With DFT (PBEsol), we obtain for ordered Ga₀.₇₅Al₀.₂₅P₀.₇₅As₀.₂₅ (space group Cm, #8) a lattice parameter along the a axis of 12.89 Å, a lattice parameter b of 3.888 Å, a c lattice constant of 6.737 Å, a density ρ of 4.034 g/cm³, a nearest-neighbor distance averaged over all atoms of 2.365 Å and a conventional unit-cell parameter β of 100.0 deg.

Calculations on Ba₂MoNiSe₆ (space group Fm3̄m, #225) (pressure: 1.5 GPa) with DFT (PBEsol) yield a lattice parameter along the a axis of 9.785 Å, a density ρ of 6.403 g/cm³, a nearest-neighbor distance averaged over all atoms of 2.616 Å, a min. Mo–1NN distance of 2.501 Å, a maximum first-shell Mo–neighbour separation r_max of 2.501 Å and a relative volume change of -2.010 %.

Calculations on D022 Ni₃V with DFT (PBEsol) yield a lattice parameter along the a axis of 3.480 Å, a c lattice constant of 7.110 Å, a density ρ of 8.758 g/cm³, a nearest-neighbor distance averaged over all atoms of 2.461 Å, a min. Ni–1NN distance of 2.461 Å and a maximum first-shell Ni–neighbour separation r_max of 2.487 Å. Experimentally, Ni3V (I4/mmm) has a = 3.55 Å (TiAl3 type (DO22)).

Calculations on ordered Zr₀.₂₅Ti₀.₇₅Si₀.₅Ge₀.₅ (space group Pmmm, #47) (pressure: 12 GPa) with DFT (PBE) yield a lattice parameter along the a axis of 3.678 Å, a lattice parameter b of 4.292 Å, a c lattice constant of 7.556 Å, a density ρ of 6.074 g/cm³ and a nearest-neighbor distance averaged over all atoms of 2.614 Å.

With DFT (PBE), we obtain for CaINZn (space group R3m, #160) a lattice parameter along the a axis of 3.657 Å, a c lattice constant of 20.57 Å, a density ρ of 5.154 g/cm³ and a nearest-neighbor distance averaged over all atoms of 2.525 Å.

With DFT (PBEsol), we obtain for HfN₂Nb (space group P6̄m2, #187) a lattice parameter along the a axis of 3.024 Å, a c lattice constant of 5.502 Å, a density ρ of 11.41 g/cm³ and a nearest-neighbor distance averaged over all atoms of 2.209 Å.

Calculations on IrCoSi2 (space group P21) (+1.2% uniaxial strain along [001]) with DFT (PBE) yield a lattice parameter along the a axis of 4.578 Å, a lattice parameter b of 4.613 Å, a c lattice constant of 4.681 Å, a density ρ of 10.32 g/cm³, a nearest-neighbor distance averaged over all atoms of 2.377 Å and a min. Si–1NN distance of 2.351 Å.

Calculations on Ga3NPAs (space group P3m1) (+2.4% biaxial strain in the (11-20) plane) with DFT (PBEsol) yield a lattice parameter along the a axis of 3.736 Å, a c lattice constant of 9.347 Å, a density ρ of 4.942 g/cm³, a nearest-neighbor distance averaged over all atoms of 2.190 Å, a min. Ga–1NN distance of 1.971 Å and a maximum first-shell Ga–neighbour separation r_max of 2.509 Å.

Calculations on Pb2TiSnO6 (space group P4mm) (+1% biaxial strain in the (001) plane) with DFT (PBEsol) yield a lattice parameter along the a axis of 4.029 Å, a c lattice constant of 8.059 Å, a density ρ of 8.594 g/cm³, a nearest-neighbor distance averaged over all atoms of 2.087 Å, a min. O–1NN distance of 1.828 Å and a maximum first-shell O–neighbour separation r_max of 2.052 Å.

Calculations on NiPtTe₂ (space group P3̄m1, #164) (ε_[11̄00] = +1.5%, uniaxial) with DFT (PBE) yield a lattice parameter along the a axis of 4.200 Å, a c lattice constant of 5.410 Å, a density ρ of 10.36 g/cm³, a nearest-neighbor distance averaged over all atoms of 2.699 Å, a min. Te–1NN distance of 2.697 Å and a maximum first-shell Te–neighbour separation r_max of 2.813 Å.

With DFT (PBEsol), we obtain for WMoSi4 (space group P2) a lattice parameter along the a axis of 4.581 Å, a lattice parameter b of 6.594 Å, a c lattice constant of 7.933 Å, a density ρ of 8.152 g/cm³, a nearest-neighbor distance averaged over all atoms of 2.557 Å and a conventional unit-cell parameter β of 90.02 deg.

Calculations on ordered In₀.₅Al₀.₅P (space group P3m1, #156) with DFT (PBE) yield a lattice parameter along the a axis of 4.041 Å, a c lattice constant of 13.31 Å, a density ρ of 3.594 g/cm³, a nearest-neighbor distance averaged over all atoms of 2.447 Å, a min. P–1NN distance of 2.381 Å and a maximum first-shell P–neighbour separation r_max of 2.584 Å.

Calculations on EuGeNi (space group P2₁/c, #14) with PBE+U yield a lattice parameter along the a axis of 6.218 Å, a lattice parameter b of 6.237 Å, a c lattice constant of 7.584 Å and a conventional unit-cell parameter β of 119.7 deg.

Calculations on chalcopyrite CuGaSe2 (space group I-42d) with DFT (PBEsol) yield a lattice parameter along the a axis of 5.575 Å, a c lattice constant of 11.08 Å, a density ρ of 5.616 g/cm³, a nearest-neighbor distance averaged over all atoms of 2.397 Å, a min. Ga–1NN distance of 2.434 Å and a maximum first-shell Ga–neighbour separation r_max of 2.434 Å. When it is measured, a = 5.61 Å (298 K) and the density is 5.57 g/cm³ (chalcopyrite, 298 K).

With DFT (PBEsol), we obtain for B2 NbRu a lattice parameter along the a axis of 3.137 Å, a density ρ of 10.44 g/cm³ and a nearest-neighbor distance averaged over all atoms of 2.717 Å. Experimentally, it has a = 3.184 Å (diffraction).

Calculations on a two-dimensional structure of Hf₃S₅Se with DFT (PBEsol) yield a lattice parameter along the a axis of 6.250 Å, a nearest-neighbor distance averaged over all atoms of 2.539 Å and a thickness between the outermost atoms of 3.059 Å.

With PBE+U, we obtain for F₅Fe₂LiO (space group Pc, #7) a lattice parameter along the a axis of 4.719 Å, a lattice parameter b of 4.718 Å, a c lattice constant of 10.32 Å and a conventional unit-cell parameter β of 117.1 deg.

Calculations on Ti2SeS (space group P-6m2) with DFT (PBEsol) yield a lattice parameter along the a axis of 3.278 Å, a c lattice constant of 6.603 Å, a density ρ of 5.588 g/cm³ and a nearest-neighbor distance averaged over all atoms of 2.484 Å.

Calculations on ε-NTa (space group P6̄2m, #189) (+2% equibiaxial strain in (0001)) with DFT (PBEsol) yield a lattice parameter along the a axis of 5.280 Å, a c lattice constant of 2.868 Å, a density ρ of 14.03 g/cm³, a nearest-neighbor distance averaged over all atoms of 2.099 Å, a min. N–1NN distance of 2.063 Å and a maximum first-shell N–neighbour separation r_max of 2.171 Å. As measured, unstrained NTa (hexagonal, P-62m) has a density of 14.1 g/cm³ (directly measured, not X-ray density). As measured, unstrained NTa (ε, hexagonal, P-62m) has a = 5.191, c = 2.906 Å.

With DFT (PBE), we obtain for Ni3Cu3Sn2 (space group Pm) (-1.5% biaxial strain in the (001) plane) a lattice parameter along the a axis of 4.608 Å, a lattice parameter b of 4.252 Å, a c lattice constant of 5.516 Å, a density ρ of 9.284 g/cm³, a nearest-neighbor distance averaged over all atoms of 2.591 Å and a min. Sn–1NN distance of 2.637 Å.

With DFT (PBE), we obtain for ordered Hf₀.₅Zr₀.₅O₂ (space group P4̄m2, #115) a lattice parameter along the a axis of 3.612 Å, a c lattice constant of 5.263 Å, a density ρ of 8.071 g/cm³ and a nearest-neighbor distance averaged over all atoms of 2.076 Å.

Calculations on Al₂CaO₆Zr (space group R32, #155) with DFT (PBEsol) yield a lattice parameter along the a axis of 5.208 Å, a c lattice constant of 12.52 Å, a density ρ of 4.763 g/cm³ and a nearest-neighbor distance averaged over all atoms of 1.932 Å.

With PBE+D3(BJ), we obtain for SSeW (space group P6̄m2, #187) a lattice parameter along the a axis of 3.215 Å, a c lattice constant of 24.94 Å, a density ρ of 8.771 g/cm³, a nearest-neighbor distance averaged over all atoms of 2.462 Å, a min. Se–1NN distance of 2.525 Å and a maximum first-shell Se–neighbour separation r_max of 2.531 Å.

With DFT (PBEsol), we obtain for ordered Hf₀.₅Zr₀.₅Se₂ (space group P4̄m2, #115) a lattice parameter along the a axis of 4.572 Å, a c lattice constant of 6.624 Å, a density ρ of 7.022 g/cm³, a nearest-neighbor distance averaged over all atoms of 2.661 Å, a min. Se–1NN distance of 2.655 Å and a maximum first-shell Se–neighbour separation r_max of 3.334 Å.

Calculations on ordered In₀.₂₅Ga₀.₇₅Se₀.₅S₀.₅ (space group P3m1, #156) (pressure: 6 GPa) with PBE+D3(BJ) yield a lattice parameter along the a axis of 3.628 Å, a c lattice constant of 14.97 Å, a density ρ of 5.313 g/cm³, a nearest-neighbor distance averaged over all atoms of 2.405 Å, a min. In–1NN distance of 2.464 Å and a maximum first-shell In–neighbour separation r_max of 2.554 Å.

Calculations on ordered Ga₀.₅Al₀.₅As₀.₅Sb₀.₅ (space group P3m1, #156) (pressure: 1 GPa) with DFT (PBEsol) yield a lattice parameter along the a axis of 4.136 Å, a c lattice constant of 6.826 Å, a density ρ of 4.817 g/cm³, a nearest-neighbor distance averaged over all atoms of 2.496 Å, a min. As–1NN distance of 2.453 Å and a maximum first-shell As–neighbour separation r_max of 2.498 Å.

Calculations on AsBr₄Cu (space group C2/m, #12) (pressure: 1.5 GPa) with PBE+D3(BJ) yield a lattice parameter along the a axis of 12.06 Å, a lattice parameter b of 3.724 Å, a c lattice constant of 6.570 Å, a density ρ of 5.213 g/cm³, a nearest-neighbor distance averaged over all atoms of 2.625 Å and a min. Br–1NN distance of 2.592 Å.

With DFT (PBEsol), we obtain for ordered Cs₀.₅Li₀.₅Au (space group P4/mmm, #123) (pressure: 2 GPa) a lattice parameter along the a axis of 3.344 Å, a c lattice constant of 7.923 Å, a density ρ of 10.00 g/cm³, a nearest-neighbor distance averaged over all atoms of 2.898 Å and a ⟨dNN⟩ (Cs site, 12-fold coordination) of 3.438 Å.

With DFT (PBE), we obtain for KLaO₆Ti₂ (space group Amm2, #38) a lattice parameter along the a axis of 7.860 Å, a lattice parameter b of 5.586 Å, a c lattice constant of 5.606 Å, a density ρ of 4.989 g/cm³, a nearest-neighbor distance averaged over all atoms of 2.066 Å and a min. Ti–1NN distance of 1.895 Å.

Calculations on O₆Sr₂WZn (space group Fm3̄m, #225) (pressure: 2 GPa) with DFT (PBE) yield a lattice parameter along the a axis of 8.004 Å, a density ρ of 6.742 g/cm³, a nearest-neighbor distance averaged over all atoms of 2.122 Å, a min. O–1NN distance of 1.927 Å, a maximum first-shell O–neighbour separation r_max of 2.075 Å and a relative volume change of -1.412 %. In experiments on O6Sr2WZn (Fm-3m) at ambient pressure, a = 7.956 Å (diffraction).

With DFT-LDA, we obtain for ordered Sc₀.₅Ga₀.₅N (space group Cm, #8) a lattice parameter along the a axis of 11.30 Å, a lattice parameter b of 3.352 Å, a c lattice constant of 7.673 Å, a density ρ of 4.927 g/cm³, a nearest-neighbor distance averaged over all atoms of 1.966 Å and a conventional unit-cell parameter β of 96.84 deg.

With DFT (PBEsol), we obtain for ordered Cs₀.₆Rb₀.₄Br₀.₄I₀.₆ (space group I4/mmm, #139) a lattice parameter along the a axis of 5.193 Å, a c lattice constant of 36.72 Å, a density ρ of 3.723 g/cm³, a nearest-neighbor distance averaged over all atoms of 3.591 Å, a min. Rb–1NN distance of 3.508 Å and a maximum first-shell Rb–neighbour separation r_max of 3.792 Å.